PBE+D3 run on Cd3HgSe2Te2 in Pmm2 (remark: doubtful: the gap is so narrow that the bands may be inverted) finished: hole mass (harmonic mean over directions) = 0.066 m_e
PET-MAD-S 1.6 (machine-learned potential) run on Ga3Al2N5 in I-4m2, uniaxial strain ε = -1% along [100] finished: energy relative to the unstrained cell = 1.146 meV/atom, uniaxial stress, positive in tension = -3.263 GPa
GGA-PBE run on CSiO4 in F-43m (remark: without LO-TO splitting) finished: highest zone-center phonon = 1274 cm⁻¹
PET-OMAD-S+D3(BJ) (machine-learned potential) run on InS in C2/m finished: volume = 21.2 Å³ per atom; vs experiment: InS (Pnnm): volume 23.29 Å³/atom (diffraction)
GGA-PBE run on TiAl2 in Cmmm, +1.8% shear strain between [010] and [100] finished: density of states within about 0.2 eV of the Fermi level = 0.440 states/eV per atom, energy relative to the unstrained cell = 1.296 meV/atom, shear stress = 1.456 GPa
MACE-MPA-0 (machine-learned potential) run on YLiS2O8 in Amm2 finished: formation energy = -2.20 eV per atom
GFN1-xTB (tight binding) run on SnGe6Si3 in Cm, +2.4% [100] uniaxial strain, lateral dimensions fixed finished: calculated band gap = 0.00 eV
r2SCAN meta-GGA run on WMo3Se3Te5 in Pm, +3% biaxial strain in (001), no Poisson relaxation finished: density of states within about 0.4 eV of the Fermi level = 0.300 states/eV per atom
PET-OMat-S (machine-learned potential) run on MoNi3 in Pmmn finished: formation energy = -0.10 eV per atom
GGA-PBE run on Ga4AsP3 in P-43m (remark: without LO-TO splitting) finished: highest zone-center phonon = 338 cm⁻¹
HSE06 hybrid DFT run on cubic BaZrO3, at 6 gigapascals finished: calculated band gap = 4.71 eV; vs experiment: BaZrO3 (perovskite, Pm-3m) at ambient pressure: band gap 5.0 eV (powder, optical spectroscopy)
GGA-PBEsol run on epsilon-Au3In finished: lattice constant a = 4.707 Å, lattice constant b = 5.911 Å, lattice constant c = 5.144 Å, density = 16.38 g/cm³, mean distance to the nearest neighbour = 2.905 Å, shortest distance from In to its first shell of neighbours = 2.902 Å; vs experiment: a = 4.746, b = 5.864, c = 5.168 Å (diffraction, on the paper's own axes)
GGA-PBEsol run on ScAlB2N4 in R3m finished: hole mass (harmonic mean over directions) = 0.759 m_e
SCAN run on CdMnTe2 in I-42d, at 1.5 GPa finished: largest spin moment on one atom = 4.365 μB
GGA-PBEsol run on Ba2TiTaO6 in P4/mmm, biaxial ε_∥ = -0.5%, (001) plane finished: density of states within about 0.2 eV of the Fermi level = 0.212 states/eV per atom, energy relative to the unstrained cell = 0.974 meV/atom, mean in-plane stress, positive in tension = -2.029 GPa
GGA-PBE run on SnGe5N8 in F-43m finished: lattice constant a = 8.469 Å, density = 6.495 g/cm³, mean distance to the nearest neighbour = 1.985 Å
GGA-PBE run on HTaO3 in R-3 (remark: doubtful: it includes the strain energy of another functional's geometry) finished: formation energy = -1.83 eV per atom
PBE+U run on GdPtAu3B in P6/mmm finished: lattice constant a = 5.741 Å, lattice constant c = 7.554 Å
GGA-PBE run on Tl3AsSe2S in Cm, uniaxial strain ε = -1.6% along [001] finished: electron effective mass = 0.46 electron masses
r2SCAN meta-GGA run on MgZn4S5 in Cm, cell parameters taken from CdZn4S5 finished: hole mass (harmonic mean over directions) = 0.516 m_e
GGA-PBE run on wurtzite BP, biaxial ε_∥ = +2%, (0001) plane finished: energy relative to the unstrained cell = 12.69 meV/atom, mean in-plane stress, positive in tension = 8.365 GPa
GGA-PBE run on LaY2LuO6 in Cm, -0.75% biaxial strain in the (100) plane finished: longest distance from O to its first shell of neighbours = 2.552 Å, strain normal to the (100) plane = 0.824 %
r2SCAN meta-GGA run on KIn2CP in P4mm, -2.25% biaxial strain in the (110) plane, other dimensions held finished: energy relative to the unstrained cell = 8.163 meV/atom, mean in-plane stress, positive in tension = -2.261 GPa
mBJ run on SrPbHf2O6 in P4_2/mcm finished: hole mass (harmonic mean over directions) = 0.700 m_e
HSE06@PBE run on W3MoSe6Te2 in Pm, biaxial ε_∥ = -2.4%, (001) plane finished: calculated band gap = 1.17 eV
r2SCAN meta-GGA run on Sn2GeSi5 in Pm, +1.5% biaxial strain in the (100) plane finished: longest distance from Si to its first shell of neighbours = 2.595 Å, strain normal to the (100) plane = -0.629 %
r2SCAN meta-GGA run on L10-ordered FePt, biaxial ε_∥ = -0.5%, (001) plane finished: density of states within about 0.2 eV of the Fermi level = 0.605 states/eV per atom, mean Fermi velocity = 5.516 10⁵ m/s, spin polarisation near the Fermi level = -54.60 %, largest spin moment on one atom = 3.233 μB, energy relative to the unstrained cell = 0.683 meV/atom, mean in-plane stress, positive in tension = -1.374 GPa; vs experiment: FePt (P4/mmm): ordered moment 2.8 μB (for Fe, by neutron diffraction, on a bulk sample)
CHGNet 0.3.0+D3(BJ) (machine-learned potential) run on In5Sc3N8 in Cmm2, biaxial ε_∥ = +1.5%, (010) plane finished: volume = 15.4 Å³ per atom
DFT-LDA run on La2RuScO6 in Fm-3m finished: density of states within about 0.2 eV of the Fermi level = 0.435 states/eV per atom, spin polarisation near the Fermi level = -10.50 %, largest spin moment on one atom = 0.240 μB
r2SCAN meta-GGA run on Co2Si2O7 in C2/c finished: magnetic moment = 0.00 μB per atom
GGA-PBEsol run on half-Heusler MgNiBi in F-43m, at 2 gigapascals finished: density of states within about 0.2 eV of the Fermi level = 0.466 states/eV per atom, mean Fermi velocity = 7.003 10⁵ m/s
GGA-PBEsol run on CGeSi4 in Imm2, +3% uniaxial strain along [100] finished: volume = 16.9 Å³ per atom